{"formula": "tetragonal Sr2FeMoO6 (strontium ferromolybdate)", "sg": "I4/m, no. 87", "xc": "DFT (PBEsol)", "average volume per atom [Å^3/atom]": 12.1, "experiment": "Sr2FeMoO6 (I4/mmm): volume 12.28 Å³/atom (diffraction)"}
{"formula": "monoclinic Ir1 Li5 O4", "sg": "C2/m, no. 12", "xc": "DFT (r2SCAN)", "average volume per atom [Å^3/atom]": 9.9}
{"formula": "monoclinic C1 Ge1 Si4 Sn2", "sg": "Pm, no. 6", "xc": "DFT (r2SCAN)", "average volume per atom [Å^3/atom]": 20.9}
{"formula": "tetragonal Ba2 O6 Sn1 Ti1", "sg": "P4/mmm, no. 123", "case": "under uniaxial strain of -0.75% in the [001] direction", "xc": "DFT (r2SCAN)", "average volume per atom [Å^3/atom]": 13.4}
{"formula": "CoPt3Ni2V3", "sg": "Imm2", "xc": "MACE-MPA-0 (machine-learned potential)", "average volume per atom [Å^3/atom]": 13.8}
{"formula": "orthorhombic Ag2 O4 U1", "sg": "Cmmm, no. 65", "xc": "MS-PBEl", "average volume per atom [Å^3/atom]": 17.2}
{"formula": "tetragonal Br1 Cl6 Cs1 Cu1 K1", "sg": "P4/nmm, no. 129", "xc": "DFT (r2SCAN)", "average volume per atom [Å^3/atom]": 29.6}
{"formula": "monoclinic Ag2 Hg1 S3 Se1 Sn1", "sg": "Pm, no. 6", "xc": "DFT (PBEsol)", "average volume per atom [Å^3/atom]": 25.1}
{"formula": "monoclinic C2H8FN4O4P", "sg": "Cc, no. 9", "case": "under uniaxial strain of -0.8% in the [001] direction", "xc": "HSE06+D3", "average volume per atom [Å^3/atom]": 9.2, "experiment": "unstrained C2H8FN4O4P (Cc): volume 9.40 Å³/atom (120 K, diffraction)"}
{"formula": "rhombohedral As1 Lu1 O3", "sg": "R3m, no. 160", "xc": "DFT (r2SCAN)", "average volume per atom [Å^3/atom]": 16.5}
{"formula": "triclinic C12H11Cl3CoN6", "sg": "P-1, no. 2", "case": "P = 2 GPa", "xc": "rVV10", "average volume per atom [Å^3/atom]": 10.5, "experiment": "C12H11Cl3CoN6 (P-1) at ambient pressure: volume 11.87 Å³/atom (100 K, diffraction)"}
{"formula": "monoclinic La3 Pb3 Ru2", "sg": "C2/m, no. 12", "xc": "DFT (r2SCAN)", "average volume per atom [Å^3/atom]": 27.0}
{"formula": "Sc4Sb2GeP", "sg": "P-3m1", "xc": "DFT (r2SCAN)", "average volume per atom [Å^3/atom]": 22.6}
{"formula": "tetragonal Ba1 Br1 Lu1 Te2", "sg": "P4/mmm, no. 123", "xc": "PET-MAD-S 1.6 (machine-learned potential)", "average volume per atom [Å^3/atom]": 36.2}
{"formula": "triclinic Cl1 I1 Sc1", "sg": "P1, no. 1", "case": "(001) biaxial strain, ε = +0.75%", "xc": "r2SCAN+D3(BJ)", "average volume per atom [Å^3/atom]": 29.6}
{"formula": "chalcopyrite cadmium germanium arsenide", "sg": "I-42d, no. 122", "xc": "hybrid DFT (HSE06)", "average volume per atom [Å^3/atom]": 25.3}
{"formula": "cubic C4H12Br4FeN", "sg": "F-43m, no. 216", "xc": "SevenNet-l3i5+D3(BJ) (machine-learned potential)", "average volume per atom [Å^3/atom]": 14.4}
{"formula": "rhombohedral Al2 C2 N1 Nb5", "sg": "R-3m, no. 166", "xc": "DFT (PBEsol)", "average volume per atom [Å^3/atom]": 13.5}
{"formula": "tetragonal CSe2 (carbon diselenide)", "sg": "P4_2/mnm, no. 136", "case": "P = 1 GPa", "xc": "DFT-LDA", "average volume per atom [Å^3/atom]": 24.1}
{"formula": "orthorhombic Bi1 Cu2 O2 Se2 Y1", "sg": "Cmm2, no. 35", "xc": "DFT (r2SCAN)", "average volume per atom [Å^3/atom]": 16.8}
{"formula": "triclinic C9H5N", "sg": "P-1, no. 2", "case": "P = 2 GPa", "xc": "r2SCAN+rVV10", "average volume per atom [Å^3/atom]": 9.5, "experiment": "C9H5N (P-1) at ambient pressure: volume 11.28 Å³/atom (120 K, diffraction)"}
{"formula": "rhombohedral ZnSe (zinc selenide)", "sg": "R3m, no. 160", "case": "(0001) biaxial strain, ε = +1.5%", "xc": "DFT (PBEsol)", "average volume per atom [Å^3/atom]": 22.9, "experiment": "unstrained ZnSe (F-43m): volume 22.76 Å³/atom (diffraction)"}
{"formula": "Sc3CrN4", "sg": "P2/c", "xc": "DFT (r2SCAN)", "average volume per atom [Å^3/atom]": 10.8}
{"formula": "tetragonal Ga2 Mg1", "sg": "I4/mmm, no. 139", "xc": "OFR2", "average volume per atom [Å^3/atom]": 17.8, "experiment": "Ga2 Mg1 (P63/mmc): volume 19.01 Å³/atom (diffraction)"}
{"formula": "trigonal ordered In0.5Ga0.5S", "sg": "P3m1, no. 156", "xc": "HSE06+D3", "average volume per atom [Å^3/atom]": 24.3}
{"formula": "Pd2PtC2", "sg": "C2", "xc": "hybrid DFT (HSE06)", "average volume per atom [Å^3/atom]": 12.3}
{"formula": "tetragonal Ga2 Ge2 N1 Y2", "sg": "I4/mmm, no. 139", "case": "P = 2.5 GPa", "xc": "DFT (PBEsol)", "average volume per atom [Å^3/atom]": 17.9}
{"formula": "rhombohedral Mg1 Pb3 Se2 Te2", "sg": "R3m, no. 160", "xc": "hybrid DFT (HSE06)", "average volume per atom [Å^3/atom]": 29.7}
{"formula": "Ir3CuZn4", "sg": "Fmmm", "xc": "DFT (PBEsol)", "remark": "doubtful: it relaxed to a cell whose proportions differ from the given one's by over 8%", "average volume per atom [Å^3/atom]": 13.1}
{"formula": "monoclinic Cd5 S1 Se4 Sn1 Te1", "sg": "Cm, no. 8", "xc": "MACE-MPA-0 (machine-learned potential)", "average volume per atom [Å^3/atom]": 25.1}
{"formula": "hexagonal H1 La1 S1", "sg": "P-6m2, no. 187", "xc": "DFT (PBEsol)", "average volume per atom [Å^3/atom]": 17.6}
{"formula": "MgHg5S2Te4", "sg": "P3m1", "case": "+2.4% biaxial strain in the (0001) plane", "xc": "PET-MAD-S 1.6+D3(BJ) (machine-learned potential)", "average volume per atom [Å^3/atom]": 32.2}